When ordered AlP0.375As0.625 [Pm] (uniaxial strain ε = -2.4% along [001]) is calculated with MS2, the hole effective mass mh* harmonically averaged over directions is 0.333 m_e.
When ordered Ga0.625Al0.375Se [P3m1] ((0001) in-plane biaxial strain of +2%, no out-of-plane cell relaxation) is calculated with PBE+D3(BJ), the lowest optical-branch frequency at the BZ center (negative for an imaginary mode) is 12.38 cm^-1.
When RuCoIrSi6 [P3m1] is calculated with PET-OMat-S (machine-learned potential), the ΔHf is -0.4 eV/atom.
When Hf2SnSiO8 [I-4m2] (-1.5% biaxial strain in the (110) plane) is calculated with r²SCAN, the calculated lowest direct band-gap energy E_dir is 4.325 eV.
We ran GGA-PBEsol on ordered Ga0.2Sc0.8N [I4/m] (lattice parameters set to InSc4N5 values) and found that its average nearest-neighbour interatomic distance is 2.241 Å and its mean Ga-site bond distance (CN = 6) is 2.251 Å.
When CdInGaSe4 [I-4] (-3% (110) biaxial strain) is calculated with GLLB-SC, the hole effective mass mh* harmonically averaged over directions is 0.324 m_e.
When InBSb2 [P-4m2] (+3% uniaxial strain along [001]) is calculated with GGA-PBEsol (remark: doubtful), the N(E) within ~0.2 eV of EF is 0.178 states/eV per atom.
When ZnBi2O6 [P4_2/mnm] (+2% (001) biaxial strain) is calculated with GGA-PBE, the E_strained − E_unstrained is 4.870 meV/atom and the direction-averaged in-plane stress σip (positive for tension) is 3.111 GPa.
When ZrGe3O8 [Cmmm] is calculated with B3LYP, the calculated lowest direct band-gap energy E_dir is 4.011 eV.
We ran HSE06@PBE on InAlPAs [Pm] and found that its calculated Eg is 1.8 eV.
When ordered In0.6Ga0.4N [Cm] (uniaxial strain ε = +0.75% along [010]) is calculated with LDA, the calculated Eg is 0.3 eV.
Experiment gives unstrained SnS2 (2H, P-3m1) a band gap of 2.2 eV (indirect). We ran GW (G0W0@PBE) on 2H-tin disulfide [P-3m1] ((0001) in-plane biaxial strain of +2.4%, no out-of-plane cell relaxation) and found that its calculated Eg is 1.9 eV.
When In4NPSb2 [R3m] is calculated with PET-OMat-S (machine-learned potential) (remark: without LO-TO splitting), the highest optical phonon frequency at Γ is 477 cm^-1.
Experimentally, Nb2CS (Tm2SC type) at ambient pressure has a band gap of 0 eV (a metal, no gap). We ran LDA on Nb2CS [Pmc21] (at 4.5 GPa) and found that its calculated Eg is 0.0 eV.
We ran GGA-PBE on SrPd2As2 [I4/mmm] and found that its ΔHf is -0.8 eV/atom.
We ran GGA-PBEsol on LiLaV2O7 [I-4m2] (remark: doubtful: the gap is so narrow that the bands may be inverted) and found that its me* is 0.41 m_e.
We ran PET-OMat-S (machine-learned potential) on CuNiF4 [Cmmm] (uniaxial strain ∥ [100]: +3%, transverse dimensions constant) and found that its E_strained − E_unstrained is 5.840 meV/atom and its uniaxial stress (tension positive) is 5.205 GPa.
We ran BLYP+D3(BJ) on ordered K0.5Na0.5H [P4/mmm] (+1.5% [110]/[001] shear strain) (remark: without LO-TO splitting) and found that its highest optical phonon frequency at Γ is 915 cm^-1.
We ran GGA-PBE on Cs2PbSnCl6 [P4/m] (uniaxial strain ε = -3% along [110]) and found that its hole effective mass mh* harmonically averaged over directions is 0.231 m_e, its E_strained − E_unstrained is 3.445 meV/atom and its uniaxial stress (tension positive) is -1.010 GPa.
When HfZrO4 [Pc] (at 12 GPa) is calculated with GLLB-SC, the hole effective mass mh* harmonically averaged over directions is 1.447 m_e.
When Li2FeNiO4 [I-4m2] (-1.6% (110) biaxial strain) is calculated with SevenNet-0 (machine-learned potential), the E_strained − E_unstrained is 2.410 meV/atom and the direction-averaged in-plane stress σip (positive for tension) is -2.729 GPa.
When InGaAlAs3 [P3m1] (lattice parameters set to InGaAlP3 values) is calculated with GGA-PBEsol, the calculated lowest direct band-gap energy E_dir is 0.634 eV.
Experimentally, PbSe (NaCl type, Fm-3m) has a band gap of 0.26 eV (at L). When PbSe [Cmcm] is calculated with HSE03, the calculated Eg is 1.1 eV.
We ran GGA-PBEsol on IGZO [Imma] and found that its ΔHf is -1.7 eV/atom.
In experiments on LaCuS2 (P21/c) at ambient pressure, the volume is 20.86 Å³/atom (diffraction). We ran PET-OMat-S+D3(BJ) (machine-learned potential) on LaCuS2 [P2_1/c] (P = 4 GPa) and found that its V/N is 19 Å³/atom.
When PTaO4 [Cmmm] is calculated with GGA-PBE, the volumetric mass density is 6.763 g/cm³, the average nearest-neighbour interatomic distance is 2.005 Å, the cell parameter a is 6.593 Å, the lattice constant b is 6.752 Å, the c-axis lattice parameter is 3.044 Å and the mean P-site bond distance (CN = 6) is 2.011 Å.
We ran PET-OMAD-S (machine-learned potential) on CdZnS2 [P3m1] (-1% biaxial strain in the (11-20) plane) and found that its lowest optical-branch frequency at the BZ center (negative for an imaginary mode) is 51.70 cm^-1.
We ran TASK on Sc2BN3 [P6_3mc] and found that its hole effective mass mh* harmonically averaged over directions is 3.436 m_e.
When BaCa2Ti3O9 [Cmmm] ((100) in-plane biaxial strain of +1.5%, no out-of-plane cell relaxation) is calculated with GGA-PBEsol, the E_strained − E_unstrained is 6.469 meV/atom and the direction-averaged in-plane stress σip (positive for tension) is 6.126 GPa.
We ran GGA-PBEsol on strontium disilicide [R-3m] and found that its N(E) within ~0.2 eV of EF is 0.193 states/eV per atom.
Experiment gives Nb3Ge (Pm-3n) a volume of 17.25 Å³/atom (diffraction). We ran SCAN on niobium-germanium [Pm-3m] and found that its V/N is 17 Å³/atom.
When ordered Ge0.25Si0.75O2 [P312] (ordered, space group P312, 38% unlike pairs) is calculated with GGA-PBEsol, the V/N is 16 Å³/atom.